crystal  space group  system  functional  longitudinal acoustic velocity (polycrystalline average) [km/s]  polycrystalline transverse sound velocity [km/s]  elastic Debye temperature θ<sub>D</sub> [K]  lab value
griceite (LiF)  -  -  PBEsol  7.378  4.472  735.1  longitudinal speed of sound 7.2 km/s (298 K), transverse speed of sound 4.29 km/s (298 K), Debye temperature 700 K (273 K, from elastic constants)
Ba<sub>2</sub>SrAl<sub>3</sub>Ge<sub>3</sub>H<sub>3</sub>  R3  -  PBEsol  4.790  2.969  358.8  -
cubic SrF<sub>2</sub>  Fm-3m  -  PET-OMAD-S (machine-learned potential)  5.267  2.848  376.4  longitudinal speed of sound 5.249 km/s (fluorite, 298 K, Hill average of single-crystal constants, ultrasonic pulse), transverse speed of sound 2.857 km/s (fluorite, 298 K, Hill average of single-crystal constants, ultrasonic pulse), Debye temperature 372.8 K (fluorite, 300 K, from elastic constants, Hill average of single-crystal constants, ultrasonic pulse)
antiperovskite La<sub>3</sub>AlN  -  -  MACE-MPA-0 (machine-learned potential)  4.340  2.430  272.2  -
Pd  Fm-3m  -  PBEsol  4.741  2.052  282.9  longitudinal speed of sound 4.599 km/s (298 K, quasi-isotropic), transverse speed of sound 2.005 km/s (cubic, 0 K), Debye temperature 275 K
Al<sub>2</sub>PSb  P-4m2  -2% strain applied along the [100] axis  PBEsol  5.775  3.184  365.3  -
B<sub>3</sub>PN<sub>2</sub>  Imm2  -  PBEsol  13.55  8.717  1446  -
Cu<sub>4</sub>BrCl<sub>3</sub>  P-43m  -  GFN1-xTB (tight binding)  4.177  1.711  206.8  -
rocksalt LiBr  -  5 GPa  PET-OMAD-S (machine-learned potential)  4.626  2.552  326.6  LiBr (Fm-3m) at ambient pressure: longitudinal speed of sound 3.62 km/s (at 298 K); LiBr (NaCl structure, Fm-3m) at ambient pressure: Debye temperature 249 K (298 K, from elastic constants); LiBr (rock salt, Fm-3m) at ambient pressure: transverse speed of sound 2.083 km/s (295 K, Hill average of single-crystal elastic constants, ultrasonic pulse)
HfPtSi  F-43m  -  PET-OMAD-S (machine-learned potential)  4.407  2.220  280.9  -
Li<sub>2</sub>MgAg<sub>3</sub>  P-3m1  -  PBEsol  3.587  1.670  222.0  -
NaCl-type SrO  -  3 GPa  PET-OMAD-S (machine-learned potential)  5.802  3.350  436.9  SrO (Fm-3m) at ambient pressure: transverse speed of sound 3.43 km/s (300 K, Hill average of single-crystal elastic constants); SrO (rock salt, Fm-3m) at ambient pressure: longitudinal speed of sound 5.771 km/s (single crystal, 298 K, Hill average from single-crystal constants, ultrasonic pulse), Debye temperature 437.8 K (298 K, from elastic constants, Hill average of single-crystal elastic constants, ultrasonic pulse)
rocksalt RbCl  Fm-3m  1 GPa  PET-OMAD-S (machine-learned potential)  3.326  1.725  178.9  RbCl (Fm-3m) at ambient pressure: transverse speed of sound 1.66 km/s (at 298 K), Debye temperature 165 K (calorimetric, low-temperature limit); RbCl (rock salt, Fm-3m) at ambient pressure: longitudinal speed of sound 3.068 km/s (300 K, Hill average of single-crystal elastic constants, resonance)
NaCl-type RbI  -  -  PBEsol  2.235  1.207  110.0  longitudinal speed of sound 2.24 km/s (298 K), transverse speed of sound 1.198 km/s (298 K), Debye temperature 103 K
zinc-blende CdTe  F-43m  +0.8% uniaxial strain along [110]  PBEsol  3.205  1.556  160.2  unstrained CdTe (F-43m): longitudinal speed of sound 3.08 km/s, Debye temperature 158 K (from elastic constants, from measured elastic constants); unstrained CdTe (zincblende, F-43m): transverse speed of sound 1.7 km/s (300 K)
ReSTe  F-43m  -  PET-OMAD-S (machine-learned potential)  3.909  2.077  250.1  -